Simulation summary

r²SCAN0 gives beryllium dichloride (I2_13) a volume of 78.7 Å³/atom. Experiment gives BeCl2 (Ibam) a volume of 22.58 Å³/atom (diffraction). r²SCAN+U predicts that Fe4GaMoO8 (Cm) has a volume of 11.1 Å³/atom. r²SCAN gives KRh4Zn2P2 (P4/mmm) a volume of 17.1 Å³/atom. HSE gives RbFeBr3 (Pm-3m) a volume of 29.8 Å³/atom. r²SCAN gives LiZr2Ni2 (P4/mbm) a volume of 16.6 Å³/atom. r²SCAN predicts that KCd(NO2)3 (R3) has a volume of 13.7 Å³/atom. Experiment gives it a volume of 13.80 Å³/atom (diffraction). r²SCAN gives PbZrF8 (Pc) a volume of 12.3 Å³/atom. r²SCAN predicts that Na5TlO4 (Pmmn) has a volume of 15.7 Å³/atom. r²SCAN+U predicts that NiPuCl6 (R-3) has a volume of 24.9 Å³/atom. GGA-PBE gives germanium-II a volume of 19.3 Å³/atom. As measured, Ge (Fd-3m) has a volume of 22.63 Å³/atom (298 K, diffraction). r²SCAN predicts that LaRhAs (I4_1md) has a volume of 22.0 Å³/atom. As measured, it has a volume of 21.84 Å³/atom (diffraction). r²SCAN+U+rVV10 gives MnRuBr6 (R-3) a volume of 25.4 Å³/atom.